Simulation summary

Ag2Au3Ga [C2/c, #15]; r²SCAN; volume: 17.3 Å³ per atom
ScZrPt6 [P4/mmm, #123]; r²SCAN; volume: 16.0 Å³ per atom
Y2(SeO4)3 (yttrium selenate) [R-3c, #167]; r²SCAN; volume: 19.4 Å³ per atom
KYCdBr6 [P-31c]; r²SCAN+rVV10; volume: 34.2 Å³ per atom
C10H18N2NiO8 [P21/c]; r²SCAN+rVV10; volume: 8.9 Å³ per atom
Ba2Pt6ZnB [R-3m, #166]; r²SCAN; volume: 19.5 Å³ per atom
Ac2GaAlO6 [Fm-3m, #225]; r²SCAN; volume: 11.9 Å³ per atom
CuZnSe2 [Cm, #8]; r²SCAN; volume: 21.4 Å³ per atom
Y2Pd3Al5 [Ibam, #72]; r²SCAN; volume: 18.4 Å³ per atom
Na2Nb4O11 [R-3c, #167]; r²SCAN; volume: 12.1 Å³ per atom [expt.: Na2Nb4O11 (C2/c): volume = 12.01 Å³/atom (diffraction)]
D03 Fe3Ni; r²SCAN; volume: 11.6 Å³ per atom
Tl2PbOsO6 [R-3, #148]; r²SCAN; volume: 15.4 Å³ per atom
KPtPaS3 [Cmcm]; r²SCAN; volume: 23.6 Å³ per atom
Y2MnAlC [P4/mmm, #123]; r²SCAN; volume: 19.4 Å³ per atom
Ba2MgIn2Bi4 [C2/m, #12]; r²SCAN+rVV10; volume: 33.4 Å³ per atom
MgMnGe2O6 [C2/c]; r²SCAN+U; volume: 11.4 Å³ per atom
SrCaY2S4 [P2/m]; r²SCAN; volume: 22.9 Å³ per atom
V2Mn3CoSi2 [R3m, #160]; r²SCAN; volume: 11.0 Å³ per atom
Si (silicon) [P2221, #17]; r²SCAN; volume: 20.7 Å³ per atom [expt.: Si (Fd-3m): volume = 20.02 Å³/atom (298 K, diffraction)]
Y8Ge5Se [I-4]; r²SCAN; volume: 24.5 Å³ per atom
RbCaBr2Cl [P4/mbm, #127]; r²SCAN+rVV10; volume: 33.3 Å³ per atom
La2Rh5Ga2Sn [P4/mbm, #127]; r²SCAN; volume: 18.1 Å³ per atom
LuNiSi3 [Cmmm]; r²SCAN; volume: 15.6 Å³ per atom
ZrTiAg [P4/nmm, #129]; r²SCAN; volume: 19.2 Å³ per atom
CsTl2F3 [Pmc21]; r²SCAN+rVV10; volume: 23.2 Å³ per atom
CsAgThSe3 [Cmcm, #63]; r²SCAN+rVV10; volume: 31.1 Å³ per atom
BaAgP [Cmcm, #63]; r²SCAN+rVV10; volume: 27.1 Å³ per atom [expt.: BaAgP (P63/mmc): volume = 25.76 Å³/atom (diffraction)]
Cu3Pd13S7 [R3m, #160]; r²SCAN; volume: 15.4 Å³ per atom
Sc8PtGa2 [C2/m]; r²SCAN; volume: 21.6 Å³ per atom
CeThN2Te [I4mm]; r²SCAN; volume: 21.3 Å³ per atom
Rb3Li2YF9 [P-3m1, #164]; r²SCAN; volume: 15.0 Å³ per atom
KCaNdCl6 [P-31c]; r²SCAN+rVV10; volume: 31.4 Å³ per atom